Simulation summary

When cubic perovskite potassium germanium iodide is calculated with PET-OMat-S (machine-learned potential) (remark: without LO-TO splitting), the top zone-centre optical mode is 62 cm⁻¹.

When ordered Ba$_{0.5}$Sr$_{0.5}$TiO$_{3}$ (space group R3m) (+2% biaxial strain in the (0001) plane) is calculated with r²SCAN+D3(BJ)-ATM (remark: without LO-TO splitting), the top zone-centre optical mode is 787 cm⁻¹.

We ran PBEsol on ordered InP$_{0.5}$As$_{0.5}$ (space group P$\bar{4}$m2) (+1.5% uniaxial strain along [001]) (remark: without LO-TO splitting) and found that its top zone-centre optical mode is 291 cm⁻¹.

When calcium fluoride (space group Fm$\bar{3}$m) is calculated with PBE (remark: without LO-TO splitting), the top zone-centre optical mode is 310 cm⁻¹. Experimentally, it has a highest zone-centre phonon of 320 cm⁻¹ (fluorite, Raman spectroscopy).

When MgPtSe$_{2}$ (space group C2/m) is calculated with PET-MAD-S 1.6 (machine-learned potential) (remark: without LO-TO splitting), the top zone-centre optical mode is 256 cm⁻¹.

We ran MACE-MPA-0 (machine-learned potential) on ordered CuCd$_{0.5}$Zn$_{0.5}$O$_{2}$ (space group P4/mmm) (remark: without LO-TO splitting) and found that its top zone-centre optical mode is 520 cm⁻¹.

When 2H-indium(III) arsenide is calculated with PBE (remark: without LO-TO splitting), the top zone-centre optical mode is 203 cm⁻¹. Measurements on InAs (P63mc) find a highest zone-centre phonon of 217.2 cm⁻¹ (nanostructure, 78 K, Raman scattering).

When ordered Nb$_{0.75}$Ta$_{0.25}$O$_{2}$ (space group Cmmm) is calculated with SevenNet-0 (machine-learned potential) (remark: without LO-TO splitting), the top zone-centre optical mode is 601 cm⁻¹.